Computed values

G0W0@r²SCAN predicts that ordered Mg$_{0.5}$Hg$_{0.5}$Te (#115) has a calculated minimum direct gap minus fundamental gap from G0W0, excluding exciton binding of 0.00 eV.

the study of doping limits (r²SCAN, against HSE06's band edges) predicts that Ba$_3$Ga$_2$O$_6$ (#139) has an n-type doping limit below the conduction band minimum of -0.06 eV and a p-type doping limit relative to the valence band maximum of 1.12 eV.

r²SCAN+rVV10 gives KTe$_2$W (#2) a K$_0$ of 54 GPa.

r2SCAN meta-GGA gives the Sc$_2$SiTe (010) surface (#63) an E$_{surf}$ of 0.10 J/m2.

r2SCAN meta-GGA gives NSiTi$_2$ (#194) a formation energy from the elements of -1.31 eV per atom.

r2SCAN meta-GGA predicts that As$_3$BiO$_6$ (#212) has a density of 5.13 g/cm^3, a ΔE vs. competing phases of 22 meV/atom and a cohesion energy of 4.08 eV per atom.

HSE06 hybrid DFT predicts that Na$_2$O$_{12}$Sn$_2$W$_3$ (#199) has a calculated min. direct gap of 4.24 eV and a calculated E$_g$^SOC of 4.03 eV.

r2SCAN meta-GGA predicts that the Al$_2$GaTa (112) surface (#139) has an electron work function of 4.36 eV.

r²SCAN+rVV10 gives Bi$_2$Sr$_5$Te$_2$ (#14) a formation energy from the elements of -1.52 eV per atom.

r2SCAN meta-GGA gives ZrWTeO8 (P2) a density of 6.37 g/cm^3, a ΔE vs. competing phases of 131 meV/atom and a cohesion energy of 5.60 eV per atom.

the study of adsorption in HSE06 (starting from r²SCAN's structures) gives the PdSn$_2$ (110) surface (#64) a H adsorption energy (HSE06) of 0.29 eV, a ΔE$_{ads}$(CO) at the HSE06 level of -0.70 eV and a ΔE$_{ads}$(H) − ΔE$_{ads}$(CO) (HSE06) of 0.99 eV.

HSE06 hybrid DFT predicts that Cs10LiBiCu4Nb4Te20 (C2) has a calculated energy band gap of 0.76 eV.

HSE06+TS (on r²SCAN+U+rVV10's structures) gives V2O5 (Pnma) (scheme: MBD-FI, parts: layers) an interlayer binding energy at the HSE06+TS level of 28.7 meV Å⁻².

r2SCAN meta-GGA gives O$_5$Sc$_2$Si (#14) a r2SCAN-calculated ε$_{inf}$ of 3.79.

r²SCANh gives As$_7$Mg$_{16}$N$_{24}$Re (#6) a magnetization M of 0.00 μB/atom.

r²SCAN+rVV10 predicts that Ba$_2$O$_7$Ra$_2$ (#12) has a rigidity modulus of 38 GPa and a modulus of elasticity of 97 GPa.

r2SCAN meta-GGA predicts that AlMnSc (#74) has a largest local moment of 3.51 μ_B, a saturation magnetization of 0.00 T, an absolute value of the spin polarization at E$_F$ of 0.00 % and an energy of the lowest non-ferromagnetic order relative to the ferromagnetic state of -41 meV per magnetic atom.

r2SCAN meta-GGA predicts that Ge$_8$Mn$_9$Pd$_{10}$ (#8) has a largest local moment of 4.11 μ_B, a saturation magnetization of 0.73 T, an absolute value of the spin polarization at E$_F$ of 9 % and an energy of the lowest non-ferromagnetic order relative to the ferromagnetic state of -12 meV per magnetic atom.

r2SCAN meta-GGA gives In$_2$Ru$_4$Ta$_3$ (#139) (remark: the magnetic order is undecided) a magnetization M of 0.02 μB/atom.

r²SCAN+rVV10 gives As$_3$Ga$_3$HgSe$_2$Zn (#5) a magnetization M of 0.00 μB/atom.

r²SCAN+rVV10 gives SnP3 (R-3m) a Wulff-shape surface energy Σγ_hkl A$_{hkl}$/ΣA_hkl of 0.50 J/m2, a fractional area of the dominant set of symmetry-equivalent faces on the Wulff polyhedron of 53 %, a flatness of the crystal's equilibrium form of 1.76, an elongation of the equilibrium crystal shape of 1, a sphericity of the equilibrium crystal shape of 0.84 and a formation energy of a 5 nm nanoparticle of 0.050 eV per atom.

DFT (PBEsol) gives BTa (#63) a density of 14.34 g/cm^3 and a DOS at the Fermi level of 0.22 per eV per atom. Measurements on BTa (Cmcm) find a density of 14 g/cm³ (ceramic, listed as bulk density).

r2SCAN meta-GGA gives F$_8$Ga$_4$H$_3$O$_4$Rb (#8) a rigidity modulus of 39 GPa and a modulus of elasticity of 99 GPa.

r2SCAN meta-GGA gives Hf$_7$N$_6$O$_6$Yb (#205) an average volume per atom of 12.8 Å^3/atom.

r²SCAN+rVV10 predicts that the BaS$_4$Zn$_3$ (10$\bar{1}$0) surface (#152) has an E$_{surf}$ of 0.70 J/m2.

r²SCAN+rVV10 gives NaBr (F-43m) a formation energy from the elements of -1.67 eV per atom. Experimentally, NaBr (cubic, Fm-3m) has a formation enthalpy of -361 kJ/mol (298 K).

r2SCAN meta-GGA predicts that NiZn$_3$ (#8) has an average volume per atom of 12.8 Å^3/atom.

r²SCAN+rVV10 gives Cd3TeS2 (Fdd2) an average volume per atom of 27.9 Å^3/atom.

an estimate of Ce³⁺'s light (PBEsol ΔSCF and a learned potential's force constants, scaled to measurement) gives BaCaO4Si (P3, no. 143) (remark: in a strongly distorted host) an estimated E$_{em}$ (Ce³⁺, 5d→4f) of 3.03 eV.

r2SCAN meta-GGA predicts that the H$_2$O$_2$Zn$_2$ (010) surface (#36) has a valence band maximum below the vacuum level of 6.50 eV.

r²SCAN+D4 gives Bi2Te (P-3m1) an average volume per atom of 35.4 Å^3/atom.

HSE06 hybrid DFT gives BiLi$_2$NbO$_6$ (#146) a calculated min. direct gap of 3.07 eV.